Calculations on NaNCO [R3m] (+1% isotropic strain within the (0001) plane) with PBEsol yield a hole mass (harmonic mean over directions) of 2.488 m_e, an energy relative to the unstrained cell of 0.141 meV/atom and a mean in-plane stress, positive in tension of 0.372 GPa. With PBEsol, we obtain for B2 cobalt aluminide a resistivity at 300 K of 3.8 μΩ cm. As measured, CoAl (Pm-3m) has a resistivity of 14 μΩ cm (295 K).